Formula, Symmetry, System, Theory, Remark, Bulk modulus K [GPa], measured
rhombohedral As2 B4 P1 Sb1, R3m, -, GFN1-xTB (tight binding), -, 150, -
orthorhombic Li1 S1 Sc1 Te1, Pmm2, -, DFT (PBEsol), -, 54, -
trigonal Al2 Ge2 S5, P-3m1, -, DFT-LDA, -, 51, -
trigonal As1 In6 P5, P3m1, -, GFN1-xTB (tight binding), -, 65, -
monoclinic Al1 Ga2 In1 Sb4, Cm, -, PET-MAD-S 1.6 (machine-learned potential), -, 47, -
rhombohedral Al1 As4 Ga4 Sb1, R3m, -, SevenNet-0 (machine-learned potential), -, 53, -
orthorhombic C4 Ga3 Ru1, Immm, -, MACE-MPA-0 (machine-learned potential), -, 110, -
cubic B4 N1 P3, P-43m, -, GFN1-xTB (tight binding), -, 196, -
tetragonal C3 Sn1, P-4m2, -, DFT (PBE), -, 197, -
vacancy-ordered double perovskite cesium hexachlorotitanate, -, -, MACE-MPA-0 (machine-learned potential), -, 7, -
CrBiMoSb3, Pm, -, MACE-MPA-0 (machine-learned potential), -, 60, -
zincblende gallium antimonide, -, -, DFT (PBEsol), -, 51, "bulk modulus 56.35 GPa (298 K, ultrasonic wave velocities)"
orthorhombic Fe2 Mn1 Ni2 Pd3, Amm2, -, PET-OMat-S (machine-learned potential), not the ground state, 157, -
rock-salt HfN, Fm-3m, -, PET-OMAD-S (machine-learned potential), -, 264, "bulk modulus 306 GPa (rock salt, from single-crystal elastic constants)"
cubic cesium hexachlorotungstate(IV), Fm-3m, lattice fixed to that of Rb2WCl6, DFT (PBEsol), -, 21, -
monoclinic S1 Se2 Te1 Zn4, Pm, -, Stillinger-Weber (force field), -, 80, -
tetragonal Mg1 Mn1 Se2, P-4m2, -, DFT (PBE), -, 46, -
monoclinic C1 Mo2 N2 Ta1, Cm, -, PET-OMat-S (machine-learned potential), -, 348, -
cubic Co3 Fe8 Ni1, Pm-3m, -, DFT (PBEsol), -, 168, -
trigonal Cu2 In1 O4 Sc1, P-3m1, -, MACE-MPA-0 (machine-learned potential), -, 123, -
wurtzite InP, P63mc, -, DFT (PBEsol), -, 67, "InP (zincblende, F-43m): bulk modulus 71.1 GPa (single crystal, 300 K, from measured elastic constants, ultrasonic wave velocities)"
monoclinic Hf1 Mo1 Si6 V1, P2, -, PET-MAD-S 1.6 (machine-learned potential), -, 162, -
tetragonal As1 Ga2 Sb1, P-4m2, lattice fixed to that of In2AsSb, PET-OMat-S (machine-learned potential), -, 17, -
trigonal As2 Ga1 In1, P3m1, -, PET-OMat-S+D3(BJ) (machine-learned potential), -, 61, -